We ran HSE06@PBE on vacancy-ordered double perovskite Cs2SnCl6(110) surface (14.6 Å thin film) and found that its theoretical Eg is 4.03 eV. Experiment gives bulk Cs2SnCl6 (Fm-3m) an optical gap of 4.89 eV (powder, diffuse reflectance).

When the (100) surface of Sr2HfSnO6 (space group I4/m) (5.8 Å film) is calculated with r2SCAN, the conduction band minimum below the vacuum level is 2.06 eV.

When monoclinic PtNiGe2(010) surface (space group P21/m, #11) (7.2 Å thin film) is calculated with PBEsol, the γ_surf is 1.54 J/m2.

We ran PBEsol on the (001) surface of B20 CoSi (space group P213) (8.8 Å film) and found that its γ_surf is 2.24 J/m2.

We ran SevenNet-0 (machine-learned potential) on orthorhombic In3Ga2P3As2 (space group Imm2, #44) and found that its cell volume per atom is 25.2 Å3/atom.

We ran PBE on orthorhombic SrCaTiSnO6 (space group Pmmm, #47) and found that its ΔEf is -2.62 eV per atom.

We ran LDA on a neutral vacant O site (site 5 of 6) in monoclinic MgZnO2 (space group Cm, #8) (24-atom cell, chemical potentials of the pure elements) and found that its ΔEf is 5.10 eV.

We ran PW91 on orthorhombic TiSiO4(100) surface (space group Cmmm, #65) (15.7 Å thin film) and found that its conduction band minimum below the vacuum level is 6.64 eV.

When a neutral vacant Sb site in rhombohedral NiFeSb (space group R3m, #160) (24-atom cell, chemical potentials of the pure elements) is calculated with PET-OMat-S (machine-learned potential) (remark: doubtful), the ΔEf is 2.74 eV.

When orthorhombic TiWSn4 (space group Fdd2, #43) is calculated with PBEsol+SOC, the electronic density of states near the Fermi level (within about 0.4 eV) is 0.572 states/eV per atom.

When the (100) surface of beta-AlGaO3 (space group C2/m) (5.9 Å film) is calculated with LDA, the conduction band minimum below the vacuum level is 4.41 eV.

When O replacing N (next to 3 Ga and 3 Sc) in rhombohedral Sc3GaN4 (space group R-3m, #166) (1 of 16 replaced) is calculated with r2SCAN, the unit-cell parameter a is 3.140 Å, the lattice parameter c is 30.51 Å, the mean dopant-site bond length (CN = 6) is 2.255 Å and the atomic volume change ΔΩ/Ω0 is -0.107 %.

When triclinic Ga6AsP3Sb2 (space group P1, #1) is calculated with HSE06@PBE, the theoretical Eg is 1.27 eV.

We ran PBEsol on the (100) surface of CdZn4Te5 (space group I-4m2) (8.9 Å film) (remark: doubtful: it includes the strain energy of another functional's geometry) and found that its γ_surf is 0.31 J/m2.

We ran SevenNet-l3i5 (machine-learned potential) on orthorhombic Hg3Se2Te(010) surface (space group Imm2, #44) (6.8 Å thin film) and found that its γ_surf is 0.15 J/m2.

We ran LDA on monoclinic Ni2Cu3(100) surface (space group C2/m, #12) (7.2 Å thin film) and found that its electronic density of states near the Fermi level (within about 0.2 eV) is 1.247 states/eV per atom.

When monoclinic AlGaSb2 (space group Cm, #8) is calculated with MACE-MPA-0 (machine-learned potential), the Hill shear modulus is 25.76 GPa, the polycrystalline Young's modulus (Hill) is 66.18 GPa and the highest zone-center phonon frequency of the computed cell is 287.0 cm^-1.

When Bi replacing Sn (site 4 of 5) in rhombohedral SiSn (space group R3m, #160) (20% Bi doping) is calculated with PBE+D3(BJ) (remark: doubtful), the electronic density of states near the Fermi level (within about 0.4 eV) is 0.325 states/eV per atom.

We ran LDA on the (100) surface of La3Sn7 (space group Cmmm) (9.1 Å film) and found that its work function Φ is 3.82 eV.

When a sheet of HfSn3Te6S2 is calculated with PBEsol (remark: doubtful), the mixing energy relative to isostructural HfSn3S8 and HfSn3Te8 sheets is -0.722 meV/atom.

When Ca substituting for Sr in beta-SrSi2 (space group I41/amd) (1 in 10) is calculated with r2SCAN, the substitution energy E_sub is 0.10 eV.

When cubic AgW (space group Pm-3m, #221) is calculated with PBEsol, the crystal density is 15.12 g/cm3, the mean nearest-neighbour distance is 2.751 Å, the average distance from W to its 8 nearest neighbors is 2.751 Å and the average distance from Ag to its 8 nearest neighbors is 2.751 Å.

When KMg2Zn2AsO3 (space group Amm2) is calculated with WC, the ΔEf is -1.40 eV per atom.

When a nanosheet of Sn2PtSSe5 is calculated with r2SCAN (remark: doubtful), the IP is 5.99 eV.